Calculated properties

1. Al1 Ce1 Ge1 in I4_1md, uniaxial [100] strain of -3%: GGA-PBEsol net magnetization 0.3 μB per atom [experiment: unstrained Al1 Ce1 Ge1 (I41md): saturation moment per atom = 0.4 μB (in a saturating field, along c, 1.8 K, vibrating-sample magnetometry at 140 kOe)]
2. zinc-blende AlP in F-43m, uniaxial [001] strain of +3%: GFN1-xTB (tight binding) energy relative to the unstrained structure 4.133 meV/atom, σ_uniaxial (tensile > 0) 2.096 GPa
3. Au1 Cu1 Ni4 Sn2 in R-3m: PW91 formation enthalpy -0.1 eV per atom
4. Hg1 Li1 Mg1 Nd1 in F-43m: MS2 (remark: not the ground state) formation enthalpy -0.2 eV per atom
5. C1 N4 Sn2 in Pm: r²SCAN electron band mass 0.18 mₑ
6. Ge1 Sn1 Te2 in Cm, shear strain of +2.4% between the [001] and [010] directions: r²SCAN (remark: doubtful: the gap is so narrow that the bands may be crossed or inverted) calculated energy gap 0.1 eV
7. Sc3Ga2AlN6 in P3m1, +1.5% biaxial strain in the (0001) plane: GGA-PBE atomic volume 13 Å3/atom
8. Cu2 Rh1 in I4/mmm: MACE-MPA-0 (machine-learned potential) formation enthalpy 0.1 eV per atom
9. O2 Sn1 Zn1 in P-4m2: GGA-PBE atomic volume 16 Å3/atom
10. Al1 In1 N2 in P3m1, under biaxial strain of +1% in the (0001) plane: GW (G₀W₀@PBEsol) calculated minimum direct energy gap 1.954 eV [experiment: Al0.5In0.5N (alloy, wurtzite, P63mc): optical gap = 2.56 eV (film, sputtered on sapphire, degenerate n-type 10^20-10^21 cm-3, Burstein-Moss shifted)]
11. S1 Se1 W1 in P-6m2: HSE06@PBE calculated minimum direct energy gap 2.077 eV [experiment: S1 Se1 W1 (alloy, P63/mmc): optical gap = 1.77 eV (1 layer, micro-photoluminescence peak)]
12. zinc-blende FeO, constrained to the ZnO lattice: GGA-PBEsol θ_D from the mean sound velocity 192.9 K [experiment: unstrained FeO (phase not stated): Debye temperature = 360 K (calorimetric, from heat capacity near 40 K, apparently counted per formula unit rather than per atom)]
13. Ga4 O4 Se1 Te1 in Cmmm: r²SCAN density ρ 6.423 g/cm3, mean distance to the closest neighbouring atom 2.226 angstrom, lattice parameter a 5.041 angstrom, cell length b 11.18 angstrom, lattice parameter c 5.039 angstrom, average nearest-neighbor distance at the 4-coordinate Ga site 2.002 angstrom
14. Ag1 Al1 Au5 Sn1 in R3m: PET-OMat-S (machine-learned potential) atomic volume 19 Å3/atom
15. C1 Hf1 N4 Zr4 in Imm2, shear strain of +0.75% between the [100] and [001] directions: LDA DOS near E_F (about ±0.2 eV) 0.305 states/eV per atom
16. S8 Ti3 Zr1 in C222, under biaxial strain of -0.5% in the (001) plane: r²SCAN DOS near E_F (about ±0.4 eV) 0.132 states/eV per atom, energy relative to the unstrained structure 0.398 meV/atom, avg. in-plane stress (+ = tension) -0.424 GPa